[DFT (PBEsol)] magnesium zinc oxide MgZn4O5 (#166): formation enthalpy = -1.67 eV/atom
[SevenNet-l3i5 (machine-learned potential)] yttrium aluminum nitride Y2AlN3 (#146): formation enthalpy = -1.37 eV/atom
[r2SCAN+D3(BJ)] tin sulfide SnS2 (#122) (remark: doubtful: it includes the strain energy of another functional's geometry): formation enthalpy = -0.50 eV/atom; vs measured: SnS2 (hexagonal, P-3m1): formation enthalpy = -153.6 kJ/mol (298.15 K)
[PET-OMat-S (machine-learned potential)] Hf8Al2C3N3 (P3m1): formation enthalpy = -1.19 eV/atom
[DFT (PBE)] SbGaPAs (#25): formation enthalpy = 0.10 eV/atom
[MACE-MPA-0 (machine-learned potential)] MgSeO4 (#63): formation enthalpy = -1.58 eV/atom; vs measured: MgSeO4 (phase not stated): formation enthalpy = -968.51 kJ/mol (298 K)
[DFT (PBEsol)] gold indium sulfide AuInS3 (#15): formation enthalpy = -0.25 eV/atom
[DFT (PBE)] gold lithium telluride AuLiTe4 (#13): formation enthalpy = -0.27 eV/atom
[DFT (PBEsol)] Ti-Co-Ga compound TiCo2Ga (#123): formation enthalpy = -0.48 eV/atom; vs measured: TiCo2Ga (Fm-3m): formation enthalpy = -217 kJ/mol (give or take 0.027, at 298 K, by direct synthesis calorimetry)
[MACE-MPA-0 (machine-learned potential)] BaCaYTaO6 (F-43m): formation enthalpy = -3.22 eV/atom
[DFT (LDA)] Si2ZrO6 (#71) (remark: doubtful: it includes the strain energy of another functional's geometry): formation enthalpy = -2.54 eV/atom
[PET-MAD-S 1.6 (machine-learned potential)] In2Ga3Sb5 (R3m): formation enthalpy = -0.22 eV/atom
[DFT (PBE)] scandium indium nitride ScIn3N4 (#8): formation enthalpy = -0.49 eV/atom
[SevenNet-0 (machine-learned potential)] tin lead silicide Sn2PbSi5 (#111): formation enthalpy = 0.29 eV/atom
[DFT (LDA)] copper aluminum telluride CuAlTe2 (#38): formation enthalpy = -0.09 eV/atom
[vdW-DF-cx] Sr-Ti-Ni-Bi compound SrTiNi2Bi2 (#160): formation enthalpy = -0.36 eV/atom